Computed values

formula, symmetry, system, functional, remark, result, experiment
CdZnSeTe, P3m1, -0.8% uniaxial strain parallel to [112̄0], Stillinger-Weber (force field), -, "energy relative to the unstrained cell 0.379 meV/atom; uniaxial stress, positive in tension -0.540 GPa", -
Cd6SeSTe4, P3, -1.2% uniaxial strain along [1-100], PBE, -, hole mass (harmonic mean over directions) 0.162 m_e, -
NbWO₅, Pmc2₁, -, PBEsol, -, density 4.845 g/cm³; mean distance to the nearest neighbour 1.833 Å; lattice constant a 3.604 Å; lattice constant b 11.95 Å; lattice constant c 5.680 Å; mean distance from the Nb site to its 4 nearest neighbours 1.901 Å, -
cubic CaTiO₃, Pm3̄m, -, PBE, -, shear modulus (Hill average) 106.5 GPa; Young's modulus (Hill average) 266.0 GPa; elastic constant C11 330.5 GPa; elastic constant C12 99.03 GPa; elastic constant C44 100.8 GPa, "CaTiO3 (perovskite, Pnma): shear modulus 104 GPa (isotropic aggregate)"
SrHfNi₂Sb₂, R3m, -, SevenNet-0 (machine-learned potential), -, volume 23.0 Å³/atom, -
ScTaO₄, I4̄m2, -1.5% uniaxial strain parallel to [100], HSE06, -, calculated band gap 4.24 eV, -
Ag, Im-3m, -, PET-OMat-S (machine-learned potential), -, volume 17.9 Å³/atom, "Ag (Fm-3m): volume 17.05 Å³/atom (293 K, diffraction)"
P₂Se₃, R3̄m, -, PBE+D3(BJ), doubtful: the gap is so narrow that the bands may be crossed or inverted, calculated band gap 0.11 eV, -
Ge₄S₂SeTe, Pm, "biaxial ε∥ = +1%, (001) plane", rev-vdW-DF2, doubtful, mean electron effective mass 0.24 m_e, -
InScO₃, R3c, -, PBEsol, -, mean electron effective mass 0.39 m_e, -
In₄ISe₂S, Cm, -, SCAN, -, density of states within about 0.2 eV of the Fermi level 0.476 states/eV per atom, -
Sn₃GeSi₂N₈, Pm, "(001) plane strained biaxially by +2.4%, remaining dimensions unchanged", PBEsol, -, "energy relative to the unstrained cell 13.91 meV/atom; mean in-plane stress, positive in tension 7.016 GPa", -
GeSi₄C₅, I4̄, at the lattice parameters of SnSi₄C₅, PBE0@PBE, -, calculated band gap 2.98 eV, -
TiRuO₃, R3c, P = 7.5 GPa, PBE+D2, -, mean electron effective mass 1.22 m_e, -
chalcopyrite MgSiAs2, I-42d, -, WC, -, mean electron effective mass 0.34 m_e, -
In₂Al₂SbAs₃, Pm, -, PET-OMat-S (machine-learned potential), -, formation energy -0.27 eV/atom, -